Simulation summary

orthorhombic In5Sc3 (Cmmm, orthorhombic) by HSE06 → Debye temperature from elastic constants 282.0 K
monoclinic C26H10F4S4 (P21/c, monoclinic), under an applied pressure of 0.5 GPa by rev-vdW-DF2 (remark: doubtful) → harmonic mean of the directional hole effective masses 4.781 mₑ
triclinic C7H5Br2NO2 (P-1, triclinic) by r²SCAN+D3(BJ) → mean atomic volume 12.0 Å³ per atom [observed: volume 12.35 Å³/atom (293 K, diffraction)]
monoclinic BiHg3I3 (Pm, monoclinic), uniaxial strain ∥ [010]: -4.5% by r2SCAN → 589 nm reflectivity 28.11 %, n(589 nm) 3.069, n(193 nm) 1.699, imaginary refractive index (193 nm) 1.509
tetragonal Cu9GaSc2 (P4/mmm, tetragonal), constrained to the Sc2Co9Ga lattice by MACE-MPA-0 (machine-learned potential) → compression modulus 189 GPa
cubic H6KMnNa (F-43m, cubic) by PBEsol → CBM effective mass 2.24 mₑ
rhombohedral Cd2Hg2MgSe5 (R3m, rhombohedral) by r2SCAN → harmonic mean of the directional hole effective masses 0.128 mₑ
LaAu4Ga3 (P4/mmm) by TM (remark: doubtful: the cell isn't fully relaxed) → heat of formation -0.43 eV atom⁻¹
tetragonal Co2Si2Zr (I4/mmm, tetragonal), +3% (100) biaxial strain, out-of-plane dimension fixed by r²SCAN+rVV10 → average DOS within approximately ±0.2 eV of the Fermi level 0.481 states/eV per atom
Ti2PtAl3 (R-3m) by r2SCAN → heat of formation -0.73 eV atom⁻¹
orthorhombic B2CrFe (Cmcm, orthorhombic) by r2SCAN → heat of formation -0.26 eV atom⁻¹
rhombohedral CoPd3Pt3 (R3m, rhombohedral), AFM stacking of FM (0001) layers by PBEsol → a-axis lattice constant 2.720 Å, c lattice constant 46.73 Å, density 16.02 g cm⁻³, mean NN distance 2.663 Å
tetragonal Ni2PdPt2Ru (P4/mmm, tetragonal), ε_biax = -1% in the (001) plane by PBEsol → average DOS within approximately ±0.2 eV of the Fermi level 1.513 states/eV per atom, spin polarization near EF -36.30 %, largest single-site spin moment (m_max) 0.552 μ_B, energy difference ΔE with respect to the unstrained lattice 2.823 meV per atom, mean in-plane stress σ∥ (positive = tensile) -3.579 GPa
BaAl2Zr2O8 (P-3) by r2SCAN → elastic tensor component C13 53.07 GPa, elastic tensor component C33 97.24 GPa, elastic tensor component C44 19.66 GPa, Poisson's ratio from the Hill-averaged bulk and shear moduli 0.352, longitudinal wave speed cL in a polycrystal 5.358 km s⁻¹, polycrystalline shear wave velocity 2.557 km s⁻¹
Pd3PtCu4 (Im-3m) by r2SCAN → calculated band-gap energy 0.00 eV
triclinic AgCl12Sb2 (P-1, triclinic) by r²SCAN+D3(BJ) → density 3.319 g cm⁻³, mean NN distance 2.393 Å, a-axis lattice constant 6.279 Å, cell length b 6.611 Å, c lattice constant 10.79 Å, mean first-shell distance ⟨R⟩ for the Cl site 2.431 Å
monoclinic CdN3TaZn (Cm, monoclinic) by r2SCAN → mean atomic volume 14.0 Å³ per atom
B2 CoGa, uniaxially strained by +3.6% along [001], zero transverse strain by BLYP → calculated band-gap energy 0.00 eV
orthorhombic CoMnSn (Cmcm, orthorhombic) by PBEsol → average DOS within approximately ±0.4 eV of the Fermi level 0.830 states/eV per atom, spin polarization near EF -16.01 %, largest single-site spin moment (m_max) 2.958 μ_B
rhombohedral AlB2LuO6 (R-3, rhombohedral) by PBEsol → mean atomic volume 9.5 Å³ per atom
monoclinic C4HfMoTi2 (C2/m, monoclinic) by PET-OMat-S (machine-learned potential) → lowest q = 0 optical phonon frequency ν_opt (minus sign if imaginary) 139.8 cm^-1
hexagonal Ir6MoNb (P-6m2, hexagonal), uniaxial strain ∥ [1-100]: +2.4% by PBEsol → energy difference ΔE with respect to the unstrained lattice 13.35 meV per atom, uniaxial stress (tension positive) 12.18 GPa
triclinic Ag4In4S3Se5 (P1, triclinic), ε_biax = -2% in the (001) plane by PBEsol → energy difference ΔE with respect to the unstrained lattice 4.411 meV per atom, mean in-plane stress σ∥ (positive = tensile) -1.275 GPa
orthorhombic O4Rb3Re (Imm2, orthorhombic), uniaxial strain ∥ [001]: -1.2% by PBEsol → threshold energy for strong absorption (10 per micrometer) 2.899 eV, 589 nm reflectivity 12.51 %, n(589 nm) 2.063, imaginary refractive index (589 nm) 0.223, n(193 nm) 1.481, imaginary refractive index (193 nm) 0.518
C2H9N11O8 (C2/c), at 2 GPa by HSE06+D3(BJ) → CBM effective mass 4.61 mₑ
tetragonal CoCr (P4/mmm, tetragonal) by MS2 → average DOS within approximately ±0.2 eV of the Fermi level 0.635 states/eV per atom, average electron speed at the Fermi level 4.754 10⁵ m/s
monoclinic Ge2S7Sc2 (C2/m, monoclinic) by MACE-MPA-0 (machine-learned potential) → isotropic shear modulus μ (Hill approximation) 21.87 GPa, Hill-averaged Young's modulus 57.89 GPa, Poisson's ratio from the Hill-averaged bulk and shear moduli 0.323, longitudinal wave speed cL in a polycrystal 5.380 km s⁻¹, polycrystalline shear wave velocity 2.749 km s⁻¹, Debye temperature from elastic constants 318.0 K
FeRh2In (P4/mmm) by PET-OMat-S (machine-learned potential) → mean atomic volume 15.2 Å³ per atom
monoclinic As2Ba2CaCd2MgN2 (Cm, monoclinic) by PET-MAD-S 1.6 (machine-learned potential) → heat of formation -0.74 eV atom⁻¹
tetragonal BMoW (P4/mbm, tetragonal) by MACE-MPA-0 (machine-learned potential) → mean atomic volume 12.2 Å³ per atom
Pd5Bi (Cmme) by r2SCAN → heat of formation -0.19 eV atom⁻¹
rhombohedral FeK2O6Ru (R3m, rhombohedral), uniaxial strain ∥ [0001]: -1% by HSE06 → largest single-site spin moment (m_max) 1.904 μ_B